Computed values

antifluorite Rb2S (Fm-3m), +2.25% uniaxial strain along [001], other dimensions held
functional: rSCAN
electron effective mass: 0.35 electron masses

InB3N4 (P-43m), +0.75% biaxial strain in the (001) plane
functional: r²SCAN
electron effective mass: 0.84 electron masses

Al3P2Sb (I-4m2)
functional: PBE
remark: doubtful
electron effective mass: 0.35 electron masses

YIn2Cu3O6 (C2/m)
functional: LDA
electron effective mass: 0.62 electron masses

HgGa2Te4 (I-4), on the lattice of HgIn2Te4
functional: r²SCAN
electron effective mass: 0.11 electron masses

KAg3Br4 (Pm-3m)
functional: r²SCAN
electron effective mass: 0.23 electron masses

cuprite Cu2O, -1% biaxial strain in the (001) plane
functional: PBEsol
electron effective mass: 0.94 electron masses
expt.: unstrained Cu2O (cuprite, Pn-3m): electron mass 0.99 m_e (polaron mass, uncorrected)

wurtzite AlAs (P63mc)
functional: PBE
remark: doubtful
electron effective mass: 0.19 electron masses
expt.: AlAs (F-43m): electron mass 0.35 m_e (density-of-states, approximate)

ordered Ga0.25Al0.75N (I-42m)
functional: AM05
remark: doubtful
electron effective mass: 0.38 electron masses

AlBN2 (P-4m2), -2% biaxial strain in the (110) plane
functional: PBE
electron effective mass: 0.43 electron masses

defect chalcopyrite CdAl2Se4 (I-4)
functional: PBEsol
electron effective mass: 0.18 electron masses

ZrGeC2 (R3m)
functional: LDA
remark: doubtful
electron effective mass: 0.41 electron masses

ordered Mg0.5Zn0.5Se (P3m1)
functional: PBE
electron effective mass: 0.14 electron masses

Si2N2O (Cmc21), at 12 GPa
functional: PBEsol
electron effective mass: 0.46 electron masses

marcasite-type OsP2
functional: PBE
electron effective mass: 0.84 electron masses

ZrPtGe (F-43m)
functional: PW91
electron effective mass: 1.12 electron masses

β-SiC
functional: PBE
electron effective mass: 0.29 electron masses
expt.: electron mass 0.345 m_e (cubic, average mass at X valley)

In2AlAs3 (I-4m2)
functional: LDA
remark: doubtful: the gap is so narrow that the bands may be inverted
electron effective mass: 0.02 electron masses

HfNiGe (F-43m)
functional: PBE
electron effective mass: 0.64 electron masses

BeZnS2 (P-4m2), -3.6% uniaxial strain along [100], other dimensions held
functional: r²SCAN
electron effective mass: 0.39 electron masses

Ga3BP4 (P-43m)
functional: GLLB-SC
electron effective mass: 0.27 electron masses

rock-salt CaS, -1.2% uniaxial strain along [001]
functional: PBEsol
remark: doubtful
electron effective mass: 0.40 electron masses

Al2PAs (P-4m2)
functional: PBE+D3(BJ)
electron effective mass: 0.29 electron masses

GeC (R-3m), +3% uniaxial strain along [1-100]
functional: optB86b-vdW
remark: doubtful
electron effective mass: 0.36 electron masses

B1 AgCl, at 6 GPa
functional: LDA
electron effective mass: 0.25 electron masses
expt.: AgCl (Fm-3m) at ambient pressure: electron mass 0.43 m_e (polaron)

ZrSiC2 (P3m1)
functional: PBEsol
remark: doubtful
electron effective mass: 0.24 electron masses

hexagonal La2O2S, +1.5% biaxial strain in the (0001) plane
functional: PBEsol
electron effective mass: 0.94 electron masses

NaN3 (R-3m)
functional: PBEsol
electron effective mass: 1.48 electron masses

2H-ZnS, at 5 GPa
functional: PBE+D3
electron effective mass: 0.19 electron masses
expt.: ZnS (P63mc) at ambient pressure: electron mass 0.28 m_e (experimental value quoted from Madelung's 1992 compilation)

cubic GaP, +1.2% biaxial strain in the (001) plane
functional: PBE+D3(BJ)
electron effective mass: 0.31 electron masses
expt.: GaP (F-43m): electron mass 0.25 m_e (n-type, cyclotron mass, B along [100], pulsed-field cyclotron resonance)

monoclinic ZrO2, at 12 GPa
functional: PBEsol
remark: doubtful
electron effective mass: 0.93 electron masses

ordered Sc0.5In0.5N (R-3m)
functional: revPBE
remark: doubtful
electron effective mass: 0.22 electron masses